Calculated properties

We ran DFT-HSE06 on LiLaO2 (space group P21/c) and found that its magnetic moment is 0.0 Bohr magnetons per atom.
When epsilon-NbN (space group P63/mmc, no. 194) is calculated with DFT-PBE, the B0 is 315 GPa. Experiment gives NbN (hexagonal epsilon, P63/mmc) a bulk modulus of 373 GPa (ceramic, 300 K, ultrasonic measurements).